First-principles data

Formula  Symmetry  Case  experiment  Method  Remark  Result
rock-salt CaSe  Fm-3m  (001) surface, 14.7 Å film  CaSe (Fm-3m): electron affinity 2.32 eV (temperature dependence of conductivity and thermionic emission)  DFT-LDA  -  CBM depth below vacuum 3.00 eV
InTe  R3m  sheet, 1 layer  -  r2SCAN+D3(BJ)  -  CBM depth below vacuum 3.69 eV
LiCuO  Cmme  neutral oxygen vacancy (VO), 24-atom cell, from the pure elements  -  r2SCAN+D3(BJ)  doubtful: it includes the strain energy of another functional's geometry  formation energy E_f 4.29 eV
SrCu₂O₃  Pmmn  -  -  PBE+D3  -  density of states within about 0.4 eV of the Fermi energy 0.307 states/eV per atom
Si₇C₅Ge₂  P1  neutral silicon vacancy (VSi) (site 7 of 7), 28-atom cell  -  DFT-LDA  -  density of states within about 0.4 eV of the Fermi energy 0.150 states/eV per atom
fcc Ag  -  (0 0 1) surface, 12.2 Å film  -  rVV10  -  density of states within about 0.2 eV of the Fermi energy 0.270 states/eV per atom
monoclinic AlNbO4  C2/m  (100) surface, 11.6 Å film  -  SevenNet-0 (machine-learned potential)  -  E_surf 1.28 J/m²
W₃Mo₂  Fmmm  (0 1 0) surface, 6.7 Å film  -  EAM (force field)  -  E_surf 2.41 J/m²
Hf2Ti2P3  R3  neutral P interstitial, 28-atom cell  -  GGA-PBE  -  density of states within about 0.4 eV of the Fermi energy 0.579 states/eV per atom
TiTaSi₄  F222  (1 1 0) surface, 6.2 Å film  -  r²SCAN  -  E_surf 2.56 J/m²
Co₂NiCu  I4/mmm  (1 0 0) surface, 6.9 Å film  -  WC  -  net magnetization 1.03 Bohr magnetons per atom
PtNiTe2  R3m  Fe substituting for Ni, under +1% of biaxial strain in the (0001) plane, 25% Fe  -  vdW-DF  -  density of states within about 0.4 eV of the Fermi energy 0.613 states/eV per atom; degree of spin polarisation around E_F -11.69 %; net spin magnetic moment per cell 2.391 μ_B; highest spin moment of any atom 2.545 μ_B